Simulation summary

DFT-PBE predicts that Cr3Fe3Ga2C2 (P-4m2) has a unit-cell edge length a of 3.816 Å, a c-axis length of 7.687 Å, a volumetric mass density of 7.223 g cm⁻³ and an average nearest-neighbor distance ⟨dNN⟩ of 2.061 Å.
DFT-PBEsol gives Fe4N (Pm-3m, No. 221) a cell volume per atom of 10 Å3/atom. In the lab, Fe4N (P-43m) shows a volume of 10.89 Å³/atom (diffraction).